Calculated properties

YScS₂ (space group #166)
functional: Meep, on r2SCAN
contrast for dense lines and spaces on the mask: 99.2 %
mask-induced best-focus difference between two pitches: 7.0 nm

Ba₂CuO₂Br (space group #166)
functional: HSE06
formation energy from the elements: -2.17 eV/atom

ZnGe(SO₄)₃ (112̄0) surface (space group #161)
functional: r2SCAN
surface formation energy: 0.60 J m⁻²

CuAlTeSe (space group #9)
functional: HSE06
theoretical minimum direct band gap: 2.22 eV
theoretical band-gap energy (incl. SOC): 2.11 eV

K₂BeF₄ (space group #62)
functional: r2SCAN
atomic volume: 14.3 Å^3/atom
expt.: volume = 14.41 Å³/atom (diffraction)

RbAg₂AsS₄ (space group #121)
functional: r2SCAN+rVV10
atomic volume: 23.8 Å^3/atom

TaRhGa (space group #189)
functional: the bands' velocities (r2SCAN, with PBEsol's spin-orbit correction)
unscreened plasma frequency (r2SCAN, spin-orbit corrected where applicable): 3.07 eV

LaSnO (space group #166)
functional: HSE06
theoretical energy band gap: 0.69 eV

CuPt-ordered Ga₀.₅Al₀.₅As
functional: a calculation of effective masses (r2SCAN on HSE06's structure, without spin-orbit coupling)
magnitude of the exchange splitting of the conduction band edge: 0.00 eV
interband spacing to the next-higher band at the electron band edge: 1.12 eV
minimum splitting between the top two valence bands near the VBM: 0.00 eV
mh* along the lightest direction: 0.38 mₑ
hole effective mass in the heaviest direction: 0.61 mₑ
splitting between the spin-up and spin-down valence band maxima: 0.00 eV

RuTeSe (space group P213)
functional: r2SCAN
mass density: 8.51 g/cm^3
signed distance to the hull of all other phases (positive above): 16 meV per atom
E_coh: 4.14 eV/atom

Cs₂NaSbBr₆ (111) surface (space group #225)
functional: r2SCAN+rVV10
surface formation energy: 0.24 J m⁻²

NaCd2BO4 (space group I-42m)
functional: AMSET (on r2SCAN's bands)
electron mobility in the photodiode: 54.3 cm2/V·s
hole drift mobility in the photodiode: 3.6 cm2/V·s

La3ScO6 (space group Ia-3)
functional: HSE06
theoretical energy band gap: 3.97 eV

MgB4 (space group Pnma)
functional: r2SCAN, from the elastic constants
polycrystalline P-wave velocity VP: 11.33 km s⁻¹
shear-wave speed in the polycrystal: 6.88 km s⁻¹
Debye characteristic temperature from elastic data: 1063 K

defect chalcopyrite ZnGa₂Te₄
functional: PBEsol, with the gap widened to HSE06's
high-frequency dielectric constant with the band gap corrected to the HSE06 value: 8.7
total (electronic + ionic) dielectric constant with the gap shifted to that of HSE06: 11.4

Mg2HgZnSe4 (space group I-42m), (102) surface
functional: r2SCAN
IP: 6.15 eV

CrF₃ (space group #167)
functional: Boltzmann equation in the hybrid HSE06
mean phonon Γ/ω (HSE06, 300 K): 1.5 %

MnVS₃ (space group #2), wavelength: 633, thickness: 10
functional: r2SCAN
R(633 nm): 33 %
Q_LSP (−ε′/ε″) at 633 nm: 0.00
CIELAB lightness: 64
CIELAB red–green component: 0.00
b* component in CIE L*a*b* color space: -2
C* (CIE L*C*h): 2

Ba₅Cr₅O₁₄ (space group #164)
functional: r2SCAN
atomic volume: 14.2 Å^3/atom

PtGeSe (space group #29)
functional: AMSET without the carriers' screening of phonons (r2SCAN's bands fitted to HSE06's, with spin-orbit coupling)
AMSET thermopower at 600 K for 10¹⁹ cm⁻³ hole doping: 401 uV/K
hole POP scattering rate at 600 K (undoped crystal): 33.2 per ps
fraction of hole scattering due to polar phonons in the pure crystal at 600 K: 80 %
σ (p = 10¹⁹ cm⁻³, 600 K, AMSET): 146 S/cm

Sr₂PrSbO₆ (space group #14)
functional: r2SCAN
formation energy from the elements: -2.83 eV/atom

MoO2Br2 (space group Cc), temperature: 300, mass of: Br, mass: 16.0
functional: Boltzmann equation in r2SCAN+D4, with Br's mass set to 16
wave-like tunneling fraction of the lattice thermal conductivity at room temperature from the Boltzmann transport equation in r2SCAN with the mass of one element altered: 5.83 %
four-phonon contribution to the total scattering rate of heat-carrying phonons at room temperature with one element's mass modified (BTE, r2SCAN): 14.0 %
mean free path above which phonons carry half of the heat at room temperature (Boltzmann transport equation, r²SCAN, altered mass for one element): 8.8 nm
BTE-calculated LTC along the a axis at room temperature using r2SCAN with one element assigned a different mass: 0.93 W m⁻¹ K⁻¹
b-axis lattice thermal conductivity at room temperature (BTE, r2SCAN) with the atomic mass of one element changed: 3.60 W m⁻¹ K⁻¹
κL along c at room temperature (r2SCAN BTE, mass of one atomic species changed): 4.64 W m⁻¹ K⁻¹

MgTeO₃ (space group #148)
functional: HSE06
theoretical energy band gap: 4.70 eV

Li₂GeTe₃ (space group #36)
functional: r2SCAN
mass density: 4.22 g/cm^3
signed distance to the hull of all other phases (positive above): 24 meV per atom
E_coh: 2.91 eV/atom

RbAuS (space group #63)
functional: r2SCAN+rVV10
formation energy from the elements: -0.85 eV/atom

Cu2HgSiS4 (space group I-42m), temperature: 600, bands: hse06, doping: 19
functional: Boltzmann transport at a constant relaxation time (r2SCAN's bands fitted to HSE06's, with spin-orbit coupling)
n-type Seebeck coefficient S (10¹⁹ cm⁻³, 600 K, CRTA): -208 uV/K
m*_cond (10¹⁹ electrons/cm³, 600 K): 0.26 mₑ
Nv*K* for 10¹⁹ electrons/cm³ at T = 600 K: 0.9
n-type PF_max (600 K, τ = 10 fs): 5.5 μW/(cm K²)
best-axis power factor S²σ at optimal electron doping at 600 K for a relaxation time of 10 fs: 6.8 μW/(cm K²)
thermoelectric power factor (PF) anisotropy ratio, best/worst axis, with electron doping optimized for the best axis (T = 600 K): 2.4

CsEr₆CI₁₂ (space group #148)
functional: Boltzmann equation in r2SCAN
wave-like tunneling fraction of the lattice thermal conductivity at room temperature calculated with r2SCAN: 19.77 %
mean relative phonon linewidth at room temperature (r2SCAN): 4.7 %

ordered Hg₀.₅Zn₀.₅Te₀.₇₅Se₀.₂₅ (space group #5)
functional: r2SCAN+rVV10
mass density: 6.95 g/cm^3
E_coh: 2.27 eV/atom

Ba₂TeO₅ (101̄) surface (space group #15), alternative slab cut
functional: r2SCAN+rVV10
remark: may be polar
surface formation energy: 1.27 J m⁻²

Heusler ErCu₂In (111) surface
functional: r2SCAN
surface formation energy: 1.42 J m⁻²

ordered Mg₀.₅Zn₀.₅SiP₂ (space group #82)
functional: HSEsol
theoretical minimum direct band gap: 1.89 eV
mass density: 2.86 g/cm^3
signed distance to the hull of all other phases (positive above): 16 meV per atom

Ni₂GeO₄ (space group #62)
functional: Boltzmann equation in the hybrid HSE06
ratio of coherences' conductivity κC to total lattice thermal conductivity at room temperature (Boltzmann equation, HSE06): 4.49 %
mean relative phonon linewidth at room temperature (BTE, HSE06): 1.74 %